Q: What does SevenNet-0 (machine-learned potential) give for monoclinic AsSb [C2/m, monoclinic]?
A: The bulk elastic modulus is 29 GPa.

Q: What does HSE give for rhombohedral CsRb3Gd4Te8 [R-3m, rhombohedral]?
A: The Debye temperature ΘD from the average sound velocity is 171.1 K.

Task: estimate the PET-OMat-S (machine-learned potential) result for tetragonal Gd2S2Te [I4/mmm, tetragonal].
Answer: frequency of the lowest Γ-point optical mode (negative values denote imaginary frequencies) -39.50 cm⁻¹

Task: estimate the OFR2 result for MoP2 [C2/m] (+1.2% uniaxial strain along [001]).
Answer: density of states N(E) averaged over approximately EF ± 0.2 eV 0.232 states/eV per atom

Q: What does r²SCAN give for inverse perovskite La3InN ((001) plane strained biaxially by +4.5%)?
A: The frequency of the lowest Γ-point optical mode (negative values denote imaginary frequencies) is 65.30 cm⁻¹.

Task: estimate the r²SCAN result for orthorhombic CoNi3Al4 [Pmmm, orthorhombic] ((100) plane strained biaxially by +2%).
Answer: longest Al–neighbour distance in the first coordination sphere 2.509 Å and out-of-plane strain normal to (100) -1.825 %

Task: estimate the r²SCAN result for monoclinic ZrNi3Ge2Si2 [Pm, monoclinic] (strained +3.6% in shear between [010] and [100]).
Answer: calculated band gap Eg 0.00 eV

Task: estimate the GGA-PBEsol result for MgTiN2 [P3m1].
Answer: bulk elastic modulus 188 GPa

Q: What does GLLB-SC give for orthorhombic iron disilicide [Cmce, orthorhombic] ((010) plane strained biaxially by -2%)?
A: The orientationally averaged effective hole mass (harmonic average) is 0.267 m₀.
In experiments on unstrained FeSi2 (Cmce), the hole mass is 0.9 m_e (multi-band fit to Udono's measured conductivity).

Q: What does GGA-PBEsol give for monoclinic Ni2AgCu5 [C2/m, monoclinic] ((010) plane strained biaxially by +1%)?
A: The mean atomic volume is 11.9 Å³/atom.

Task: estimate the MACE-MPA-0 (machine-learned potential) result for CoNi2 [P-3m1].
Answer: bulk elastic modulus 210 GPa

Q: What does HSE give for tetragonal Y2NBi [P4/nmm, tetragonal] (strained +6.75% in shear between [100] and [001])?
A: The calculated band gap Eg is 0.00 eV.

Task: estimate the rev-vdW-DF2 result for rhombohedral VN2S6 [R3, rhombohedral].
Answer: ΔHf 0.02 eV per atom

Task: estimate the GGA-PBEsol result for Au5In [P2/m] (remark: without LO-TO splitting).
Answer: ω_max(Γ) 141 cm⁻¹

Task: estimate the r²SCAN result for monoclinic In3Al2AsSb4 [C2, monoclinic].
Answer: lattice constant a 14.02 Å, unit-cell parameter b 6.305 Å, lattice parameter c 9.949 Å, ρ 5.105 g/cc, nearest-neighbor distance averaged over all atoms 2.634 Å and angle β between the conventional lattice vectors a and c 134.7 degrees

Q: What does GGA-PBEsol give for orthorhombic Mo3NP [Cmcm, orthorhombic]?
A: The ρ is 8.881 g/cc, the nearest-neighbor distance averaged over all atoms is 2.151 Å, the lattice constant a is 3.180 Å, the unit-cell parameter b is 10.30 Å, the lattice parameter c is 7.597 Å and the average distance from the Mo site to its 2 nearest neighbors is 2.097 Å.